GGA-PBEsol predicts that InAlAsSb (space group Pmm2) (+1.2% uniaxial deformation along [001]) (remark: doubtful: the gap is so narrow that the bands may be crossed or inverted) has a calculated Eg^dir of 0.125 eV.
HSE predicts that Sc3TaO7 (space group C2221) has a calculated Eg^dir of 5.071 eV.
PBE+D3(BJ) predicts that InTe (space group P-6m2) (ε_biax = +0.75% in the (0001) plane) has a volume per atom of 35.1 Å³/atom. As measured, unstrained InTe (Fm-3m) has a volume of 29.22 Å³/atom (diffraction).
GGA-PBE gives PbVO2Se (space group P4/mmm) (constrained to the PbZrO2Se lattice) an average distance from each atom to its closest neighbor of 2.397 Å and an average nearest-neighbor distance at the 4-coordinate V site of 2.088 Å.
GGA-PBE gives SnS2 (space group Fd-3m) (remark: without LO-TO splitting) an ω_max(Γ) of 305 cm^-1. In experiments on SnS2 (P-3m1), the highest zone-centre phonon is 339 cm⁻¹ (single crystal, room-temperature far-infrared reflectivity).
HSE03 predicts that Pb2ZrTiO6 (space group P4mm) (-3% uniaxial strain along [001], other dimensions held) has a calculated Eg^dir of 3.836 eV.
GGA-PBEsol gives HfNb3N4 (space group Pmm2) (+0.75% biaxial strain in the (010) plane) a longest N–neighbour distance in the first coordination sphere of 2.233 Å and a perpendicular strain ε⊥ along the (010) normal of -0.411 %.
GGA-PBE gives RuNi (space group P4/mmm) a ρ_calc of 10.71 g cm⁻³, an average distance from each atom to its closest neighbor of 2.596 Å, a lattice constant a of 2.596 Å, a c-axis lattice parameter of 3.677 Å and an average nearest-neighbor distance at the 12-coordinate Ni site of 2.597 Å.
GGA-PBE predicts that a sheet of WMo3O12 (remark: doubtful) has an EA of 7.97 eV.
rigid-ion Morse (force field) predicts that argutite (GeO2) (+2% uniaxial deformation along [001]) (remark: without LO-TO splitting) has an ω_max(Γ) of 969 cm^-1. Experiment gives unstrained GeO2 (rutile-type, P42/mnm) a highest zone-centre phonon of 873 cm⁻¹ (300 K, micro-Raman spectroscopy).
GFN1-xTB (tight binding) predicts that RhCo3Si4 (space group R3) (ε_biax = +1.6% in the (0001) plane) has a total energy per atom referenced to zero strain of 4.358 meV atom⁻¹ and an average in-plane normal stress (+ tensile, − compressive) of 3.512 GPa.
PBE0@PBE gives GaB2N2As (space group Cm) (ε_biax = +2.4% in the (001) plane) a calculated electronic band gap of 2.26 eV.
GGA-PBE gives ZB GaAs a calculated Vickers hardness (empirical relation) of 6.000 GPa, a longitudinal sound velocity vl (polycrystalline) of 4.805 km s⁻¹, a speed of sound (shear waves, polycrystal) of 2.817 km s⁻¹ and a ΘD (elastic) of 322.4 K. Experimentally, it has a microindentation hardness of 7.5 GPa, a longitudinal speed of sound of 5.2 km/s (293 K), a transverse speed of sound of 3.35 km/s (single crystal, 300 K, piezoelectrically active shear mode) and a Debye temperature of 345 K (calorimetric, low-temperature T^3 limit of the heat capacity).
GGA-PBEsol gives SbTe3 (space group R3m) a ρ_calc of 6.943 g cm⁻³, an average distance from each atom to its closest neighbor of 3.094 Å, a lattice constant a of 4.120 Å, a c-axis lattice parameter of 24.62 Å and an average nearest-neighbor distance at the 6-coordinate Sb site of 3.068 Å.
RPBE gives Cd2Zn2S3Se (space group P3m1) a C33 of 97.41 GPa, a C44 of 13.43 GPa, a Poisson's ratio from the Hill-averaged bulk and shear moduli of 0.338, a longitudinal sound velocity vl (polycrystalline) of 4.099 km s⁻¹, a speed of sound (shear waves, polycrystal) of 2.026 km s⁻¹ and a ΘD (elastic) of 231.1 K.
GGA-PBEsol predicts that stannite-type CuZn2GaS4 (+1% uniaxial deformation along [001]) has an electron effective mass of 0.15 m_e.
GGA-PBEsol predicts that Ag5As (space group R32) has a volume per atom of 17.0 Å³/atom.
PET-OMAD-S (machine-learned potential) gives TiMoAl6 (space group P4/mmm) (ε_biax = -3.6% in the (001) plane) a total energy per atom referenced to zero strain of 38.84 meV atom⁻¹ and an average in-plane normal stress (+ tensile, − compressive) of -12.45 GPa.
GGA-PBE gives Sr2TiSnO6 (space group I4/m) (+3% uniaxial deformation along [001]) a lattice constant a of 5.606 Å, a c-axis lattice parameter of 8.361 Å, a ρ_calc of 5.534 g cm⁻³, an average distance from each atom to its closest neighbor of 2.126 Å, a shortest Sr–neighbor distance in the first coordination shell of 2.643 Å and a longest Sr–neighbour distance in the first coordination sphere of 3.143 Å.
PBE0@PBE predicts that CdZn2Se3 (space group P63mc) has a calculated electronic band gap of 2.49 eV.
BLYP gives In2Al3NSb4 (space group R3m) (remark: doubtful: it includes the strain energy of another functional's geometry) a ΔEf of -0.10 eV/atom.
GW (G0W0 from LDA) gives SnSiO4 (space group F-43m) a calculated Eg^dir of 6.149 eV.
RPBE gives ScMn6Sn6 (space group P6/mmm) an electronic DOS in a window of about ±0.4 eV centered on the Fermi energy of 0.575 states/eV per atom, a degree of spin polarisation around EF of -16.46 % and a maximum spin magnetic moment on a single atom of 2.372 μB. Experiment gives it an ordered moment of 2.15 μB (powder, for Mn, 2 K, neutron diffraction).
WC predicts that Fe (space group Fm-3m) has a volume per atom of 10.0 Å³/atom. Measurements on it find a volume of 11.58 Å³/atom (diffraction).